{"compound": "hexagonal ZnRu2Co", "space_group": "P-6m2", "method": "r2SCAN", "enthalpy of formation [eV per atom]": 0.1}
{"compound": "orthorhombic SrBa2Na6Te6", "space_group": "Pnma", "method": "r2SCAN+rVV10", "enthalpy of formation [eV per atom]": -1.4}
{"compound": "rhombohedral Sn8In3Rh9K3", "space_group": "R-3m", "method": "r2SCAN+rVV10", "enthalpy of formation [eV per atom]": -0.4}
{"compound": "cubic CuLi2Sb", "space_group": "F-43m", "method": "HSE06", "enthalpy of formation [eV per atom]": -0.5}
{"compound": "tetragonal FeCu3S4", "space_group": "I-42m", "method": "r2SCAN+rVV10", "enthalpy of formation [eV per atom]": -0.4}
{"compound": "trigonal MoNbTi", "space_group": "P3m1", "method": "PBEsol", "enthalpy of formation [eV per atom]": -0.1}
{"compound": "cubic ordered CdTe0.25Se0.75", "space_group": "P-43m", "method": "HSE06+D3", "enthalpy of formation [eV per atom]": -0.6}
{"compound": "triclinic SnZn11Te8Se4", "space_group": "P1", "method": "r2SCAN+rVV10", "enthalpy of formation [eV per atom]": -0.5}
{"compound": "tetragonal AuPd2Hf", "space_group": "I4/mmm", "method": "r2SCAN", "enthalpy of formation [eV per atom]": -0.8}
{"compound": "cubic Zn16S15", "space_group": "I-43m", "method": "r2SCAN", "enthalpy of formation [eV per atom]": -0.9}
{"compound": "orthorhombic Ga2BAs3", "space_group": "Cmc2_1", "method": "r2SCAN", "enthalpy of formation [eV per atom]": -0.3}
{"compound": "orthorhombic AuNb2N", "space_group": "Cmcm", "method": "r2SCAN", "enthalpy of formation [eV per atom]": -0.7}
{"compound": "orthorhombic NbAgO2F2", "space_group": "Cmmm", "method": "r2SCAN", "enthalpy of formation [eV per atom]": -2.4}
{"compound": "orthorhombic MgAl3SiO9B", "space_group": "Pnma", "method": "r2SCAN", "enthalpy of formation [eV per atom]": -3.1}
{"compound": "monoclinic InBaKP2", "space_group": "C2/m", "method": "r2SCAN+rVV10", "enthalpy of formation [eV per atom]": -0.8}
{"compound": "monoclinic Zn11Ni9Al2O24H2", "space_group": "C2/m", "method": "HSE06", "enthalpy of formation [eV per atom]": -1.5}
{"compound": "Hf11N12", "space_group": "R-3m", "method": "r2SCAN", "enthalpy of formation [eV per atom]": -1.9}
{"compound": "tetragonal Sn4TiBe5Cu4Li6S20", "space_group": "I-4", "method": "HSE06", "enthalpy of formation [eV per atom]": -0.9}
{"compound": "trigonal lanthanum oxyselenide", "space_group": "P-3m1", "method": "r2SCAN", "enthalpy of formation [eV per atom]": -3.4}
{"compound": "orthorhombic Bi3Ni", "space_group": "Pnma", "method": "revTPSS", "enthalpy of formation [eV per atom]": -0.1, "experiment": "formation enthalpy -8.001 kJ/mol (298.15 K, solution calorimetry in liquid Bi)"}
{"compound": "tetragonal Zr5Ge4", "space_group": "P4_12_12", "method": "r2SCAN", "enthalpy of formation [eV per atom]": -0.9}
{"compound": "trigonal Tl2Zr3C2", "space_group": "P-3m1", "method": "r2SCAN", "enthalpy of formation [eV per atom]": -0.7}
{"compound": "trigonal lithium oxide", "space_group": "P-31m", "method": "r2SCAN", "enthalpy of formation [eV per atom]": -1.8, "experiment": "Li2O (fluorite type, Fm-3m): formation enthalpy -142.4 kcal/mol, or -2.058 eV/atom (298 K)"}
{"compound": "hexagonal Al2LaCaSi2", "space_group": "P-6m2", "method": "r2SCAN", "enthalpy of formation [eV per atom]": -0.6}
{"compound": "rhombohedral Pd5Cs9C5", "space_group": "R-3", "method": "r2SCAN", "enthalpy of formation [eV per atom]": 0.1}
{"compound": "cubic ScAgCs2F6", "space_group": "Fm-3m", "method": "r2SCAN+rVV10", "enthalpy of formation [eV per atom]": -3.3}
{"compound": "skutterudite Sn3Ir2S3", "space_group": "R-3", "method": "r2SCAN", "enthalpy of formation [eV per atom]": -0.6}
{"compound": "cubic neodymium hexaboride", "space_group": "Pm-3m", "method": "r2SCAN", "enthalpy of formation [eV per atom]": -0.5, "experiment": "formation enthalpy -327 kJ/mol (at 298 K)"}
{"compound": "rhombohedral ordered Zr0.5Ti0.5N", "space_group": "R-3m", "method": "r2SCAN", "enthalpy of formation [eV per atom]": -1.8}
{"compound": "trigonal Mg2SrBr6", "space_group": "P-31m", "method": "r2SCAN", "enthalpy of formation [eV per atom]": -1.9}
{"compound": "tetragonal AuCs2H2", "space_group": "I4/mmm", "method": "r2SCAN+rVV10", "enthalpy of formation [eV per atom]": -0.3}
{"compound": "orthorhombic NbY3N4", "space_group": "Cmmm", "method": "r2SCAN", "enthalpy of formation [eV per atom]": -1.7}